How well do first-principles methods describe Cs2HgO2 (I4/mmm)?

Lattice constant c. Calculations give 14.6 Å with r2SCAN, 14.62 Å with PBE and 14.42 Å with PBEsol. Experiment gives 14.51 Å (diffraction).

Volume. Calculations give 27.41 Å³/atom with r2SCAN+rVV10, 30.04 Å³/atom with PBE, 28.08 Å³/atom with CHGNet 0.3.0+D3(BJ) (machine-learned potential), 29.38 Å³/atom with MACE-MPA-0 (machine-learned potential), 27.42 Å³/atom with PET-OMAD-S (machine-learned potential), 27.47 Å³/atom with PBEsol, 28.41 Å³/atom with r2SCAN, 29.47 Å³/atom with PBE+D3, 29.01 Å³/atom with HSE06, 27.86 Å³/atom with PET-MAD-S 1.6+D3(BJ) (machine-learned potential), 26.34 Å³/atom with LDA, 28.46 Å³/atom with PET-MAD-S 1.6 (machine-learned potential) and 30.32 Å³/atom with PET-OMat-S (machine-learned potential). Experiment gives 27.46 Å³/atom (diffraction).

Lattice constant a. Calculations give 4.388 Å with PBEsol, 4.426 Å with r2SCAN and 4.542 Å with PBE. Measurements give 4.35 Å (diffraction).